Computed values

MACE-MPA-0 (machine-learned potential) gives Fe2S3N (Pm) a mean atomic volume of 12.0 Å^3/atom.
HSE gives Ti2W10Al3Cu (Fmm2) a mean atomic volume of 15.2 Å^3/atom.
PET-OMat-S (machine-learned potential) predicts that Pb5SnSe5S (Pm) has a mean atomic volume of 29.3 Å^3/atom.
EAM (force field) gives Ag2Al (P21/m) (remark: doubtful: it relaxed to a cell whose proportions differ from the given one's by over 8%) a mean atomic volume of 16.9 Å^3/atom.
HSE predicts that Ir4Sb4Te3S (R3) has a mean atomic volume of 21.1 Å^3/atom.
EAM (force field) predicts that TiAuAl (P63/mmc) (remark: doubtful: it relaxed to a cell whose proportions differ from the given one's by over 8%) has a mean atomic volume of 17.9 Å^3/atom.
Measurements on La2Cu2O5 (Pbam) find a volume of 12.44 Å³/atom (10 K, diffraction). r²SCAN gives La2Cu2O5 (C2/m) a mean atomic volume of 14.0 Å^3/atom.
GGA-PBEsol predicts that HfTi3Rh4Si4 (Pm) has a mean atomic volume of 14.5 Å^3/atom.
r²SCAN predicts that CoPt3Ni2 (C2/m) has a mean atomic volume of 13.2 Å^3/atom.
EAM (force field) predicts that TaW2Mo (Fm-3m) has a mean atomic volume of 16.3 Å^3/atom.
PET-MAD-S 1.6 (machine-learned potential) predicts that RbAgZnS2 (Cmme) has a mean atomic volume of 25.4 Å^3/atom.
In experiments on KNO2 (Cm), the volume is 18.41 Å³/atom (diffraction). SevenNet-l3i5 (machine-learned potential) gives KNO2 (P21/c) a mean atomic volume of 19.1 Å^3/atom.
WC predicts that NiCu3Al (Cm) has a mean atomic volume of 11.9 Å^3/atom.
GAM gives Rb3K2CuAs2 (R-3m) a mean atomic volume of 36.2 Å^3/atom.
PET-MAD-S 1.6 (machine-learned potential) predicts that AuAlS2 (P2/c) has a mean atomic volume of 18.8 Å^3/atom.
MACE-MPA-0 (machine-learned potential) predicts that LaPdSn2 (Cmcm) has a mean atomic volume of 25.6 Å^3/atom.
PET-MAD-S 1.6 (machine-learned potential) gives In2CuAu3Sn3 (P3m1) a mean atomic volume of 22.7 Å^3/atom.
Measurements on TiO2 (I41/amd) find a volume of 11.36 Å³/atom (diffraction). GGA-PBEsol gives anatase TiO2 (I41/amd) a mean atomic volume of 11.3 Å^3/atom.
GGA-PBEsol gives U3Ru2RhSn3 (P-6) a mean atomic volume of 20.0 Å^3/atom.
rev-vdW-DF2 predicts that YbLuO2Cl2 (P2/m) has a mean atomic volume of 18.2 Å^3/atom.
MACE-MPA-0 (machine-learned potential) gives Ba3Sr2Nb4O15 (P3m1) a mean atomic volume of 14.6 Å^3/atom.
MACE-MPA-0 (machine-learned potential) predicts that Sc6BiSb3Te2 (C2) has a mean atomic volume of 25.9 Å^3/atom.
EAM (force field) predicts that AgPd5Al9 (R3) has a mean atomic volume of 18.0 Å^3/atom.
PET-MAD-S 1.6 (machine-learned potential) predicts that Mg3YLu2Ir2Au (Amm2) has a mean atomic volume of 20.2 Å^3/atom.